When w-Al0.75Sc0.25N:Ga with Ga at 8.33% of cation sites ((0001) film, -2% epitaxial strain, one Al32Sc12Ga4N48 SQS supercell) is calculated with r²SCAN (remark: not checked against measurements), the lattice constant a is 3.162 Å and the lattice constant c is 5.132 Å.

We ran HSE06 on wurtzite Al0.75Sc0.25N with compensating vacancies on 4.17% of the cation sites and compensating vacancies on 4.17% of the N sites (stress-free, one quasi-random Al34Sc12N46 cell) and found that its lattice constant a is 3.248 Å and its lattice constant c is 4.940 Å.

When Al-substituted rutile TiO2 with interstitial lithium (8-f.u. supercell, 2 Al_Ti, 2 Li_i) (lowest in energy of the arrangements tried, relaxed to σij = 0, C2 space group, indexed on the ideal rutile cell with a ≤ b) is calculated with LDA (remark: not checked against measurements), the lattice constant a is 4.543 Å, the lattice constant b is 4.680 Å, the lattice constant c is 2.867 Å, the volume per formula unit is 30.48 Å³ and the largest deviation of a cell angle from 90° is 0.3 degrees.

When AlN in the flat-layer P6_3/mmc-type hexagonal structure (planarity imposed), 25% of cation sites occupied by Er (zero pressure, one Al36Er12N48 SQS) is calculated with r²SCAN (remark: not checked against measurements), the lattice constant a is 3.450 Å and the lattice constant c is 4.456 Å.

We ran LDA on perovskite-phase SrTiO3 with 2 yttrium substituted for titanium and 1 oxygen vacancy for every 4 formula units (cell relaxed to zero stress, most favorable configuration found, in space group Pm, pseudocubic coordinate system with a ≤ b ≤ c) (remark: not checked against measurements) and found that its lattice constant a is 4.002 Å, its lattice constant b is 4.011 Å, its lattice constant c is 4.176 Å, its volume per formula unit is 67.04 Å³, its mean bond angle at the anions that join octahedra is 152.7 degrees and its largest deviation of a cell angle from 90° is 0.2 degrees.

We ran LDA on polar orthorhombic (Pca21) HfO2 with Ce on 6.25% of the cation sites ((111) film, +2% epitaxial strain, one Hf30Ce2O64 SQS supercell) (remark: not checked against measurements) and found that its lattice constant a is 5.243 Å, its lattice constant b is 5.051 Å and its lattice constant c is 5.061 Å.

When rock salt AlN with Mg on 8.33% of the cation sites and Zr on 8.33% of the cation sites (stress-free, one quasi-random Al40Mg4Zr4N48 cell) is calculated with r²SCAN (remark: not checked against measurements), the lattice constant a is 4.130 Å.

In experiments on Al3Lu (Pm-3m), a = 4.186 Å. When L12 Al3Lu [Pm-3m] is calculated with PBEsol, the lattice constant a is 4.144 Å.

When perovskite SrHfO3 with 1 Hf replaced by Si in a supercell of 8 formula units (unstressed R-3 structure, pseudo-cubic axes ordered a ≤ b ≤ c) is calculated with LDA (remark: not checked against measurements), the lattice constant a is 3.988 Å, the lattice constant b is 3.988 Å, the lattice constant c is 3.988 Å, the volume per formula unit is 63.42 Å³, the mean bond angle at the anions that join octahedra is 160.2 degrees and the largest deviation of a cell angle from 90° is 0.1 degrees.

We ran r²SCAN+rVV10 on scandium-doped AlN, rocksalt phase, doping level 50% of cation sites (zero pressure, one Al24Sc24N48 SQS) and found that its lattice constant a is 4.291 Å.

We ran r²SCAN+rVV10 on wurtzite Al0.75Sc0.25N with Ca on 18.8% of the cation sites and compensating vacancies on 6.25% of the N sites (stress-free, one quasi-random Al27Sc12Ca9N45 cell) (remark: not checked against measurements) and found that its lattice constant a is 3.491 Å and its lattice constant c is 4.567 Å.

We ran r²SCAN on Chevrel-type CdMo6Se8 and found that its lattice constant a (hexagonal axes) is 9.807 Å and its lattice constant c (hexagonal axes) is 11.369 Å.